Rh3Ti2Y2 in R-3m, no. 166; BEEF-vdW; electronic density of states near the Fermi level (within about 0.2 eV): 0.704 states/eV per atom
HgLi2SiSe4 in Pmn21, no. 31; GGA-PBEsol; median optical transition energy E_med: 4.967 eV
PbVO2 in R-3m, no. 166, spins up-up-down-down; r²SCAN; electronic density of states near the Fermi level (within about 0.4 eV): 0.494 states/eV per atom; highest spin magnetic moment among all atomic sites: 1.625 μB
Al4In2N5Sb in P3m1, no. 156; GGA-PBEsol; atomic volume: 14.3 Å³/atom
SnCuO2 in C2/m, no. 12; rVV10; atomic volume: 17.6 Å³/atom
VRb2Br5 in I4mm, no. 107, -1.6% uniaxial strain along [001]; SevenNet-l3i5 (machine-learned potential); energy relative to the unstrained structure: 0.260 meV per atom; σ (uniaxial, tension positive): -0.138 GPa
TlNbHf2 in Cmcm, no. 63; GGA-PBEsol; θD from the mean sound velocity: 228.9 K
cadmium tin phosphide (CdSnP2) in P-4m2, no. 115; rSCAN; hole effective mass mh* harmonically averaged over directions: 0.103 m₀; median optical transition energy E_med: 3.903 eV
Zr2Ta2NbCo in C2/m, +2% uniaxial strain along [001]; GGA-PBEsol; calculated band gap: 0.00 eV
AlB2-type CrB2 in P6/mmm; MACE-MPA-0 (machine-learned potential); C44: 125.1 GPa; ν_VRH: 0.219; polycrystalline longitudinal elastic wave velocity vl: 9.407 km s⁻¹; vt (polycrystal): 5.645 km s⁻¹; θD from the mean sound velocity: 948.9 K; vs expt.: C44 143.1 GPa (single crystal, 300 K, rectangular parallelepiped resonance), Poisson's ratio 0.206 (single crystal, 300 K, rectangular parallelepiped resonance), Debye temperature 726 K
ReTa3S6Se2 in Imm2, no. 44; rVV10; electronic density of states near the Fermi level (within about 0.4 eV): 0.373 states/eV per atom
Al2BAs3 in Imm2; GGA-PBEsol (remark: without LO-TO splitting); highest optical phonon frequency at Γ: 598 cm⁻¹
AlAuS2 in I-42d, no. 122; GGA-PBEsol; calculated band gap: 0.71 eV
ordered Cd0.4Zn0.6Se0.6Te0.4 in R3m, no. 160; GW (G0W0@r2SCAN); calculated band gap: 1.00 eV
C3H9IPb in P21/m, no. 11; SG4; calculated smallest direct gap: 2.996 eV
AlTe2 in P-1; HSE06+D3; atomic volume: 33.6 Å³/atom
PbAu4 in I4/m, no. 87; GGA-PBEsol; softest optical mode frequency at q = 0 (negative if unstable): 24.53 cm⁻¹
AlCo3Nb2 in P4/mmm, no. 123, +4.5% biaxial strain in the (110) plane; GGA-PBEsol; calculated band gap: 0.00 eV
Na3TaO4 in I-42m; HSE; calculated smallest direct gap: 5.578 eV
Co2Mn2Y in I4/mmm, no. 139; TM (remark: not the ground state); electronic density of states near the Fermi level (within about 0.2 eV): 1.204 states/eV per atom; spin polarisation near the Fermi level: 45.98 %; highest spin magnetic moment among all atomic sites: 2.382 μB
Pt2TiS6 in R-3, no. 148, at 1.5 GPa; rev-vdW-DF2; atomic volume: 18.3 Å³/atom
lanthanum (La) in I4/mmm, no. 139; r²SCAN; atomic volume: 36.9 Å³/atom; vs expt.: La (Fm-3m): volume 37.30 Å³/atom (diffraction)
HfZrTi2O8 in P422; LAK; calculated band gap: 3.51 eV
Nb2WTaS8 in P3m1, no. 156; HSE06+D3(BJ); enthalpy of formation: -1.19 eV atom⁻¹